Calculated properties

compound  symmetry  theory  volume per atom [A^3/atom]  observed
potassium acid fluoride (KHF₂)  P6₃/mmc, #194  Hartree-Fock  18  KHF2 (I4/mcm): volume 13.68 Å³/atom (diffraction)